First-principles data

- Mo2NbW5 (P4/mmm, #123): PET-OMat-S (machine-learned potential) volume 16 Å³/atom
- CSiTiW (R3m, #160): SOGGA11 volume 14 Å³/atom
- CuGaY (C2/m, #12): SevenNet-0 (machine-learned potential) volume 19 Å³/atom
- MgPb5Se3Te3 (P3m1, #156), -4.5% isotropic strain within the (11-20) plane: DFT-HSE06 volume 29 Å³/atom
- C18H14N2S4 (P2_1/c, #14), +0.5% isotropic strain within the (100) plane: HSE06+D3(BJ) volume 11 Å³/atom; vs experiment: unstrained C18H14N2S4 (P21/c): volume 11.28 Å³/atom (295 K, diffraction)
- AsAuCa (P-6m2, #187), ε_[1-100] = +2.4%, uniaxial: DFT-r2SCAN volume 23 Å³/atom
- BC8 silicon: GFN1-xTB (tight binding) volume 20 Å³/atom; vs experiment: volume 18.26 Å³/atom (diffraction)
- N5RuZr5 (C2/m, #12), ε_[100] = +3%, uniaxial: SevenNet-l3i5 (machine-learned potential) volume 13 Å³/atom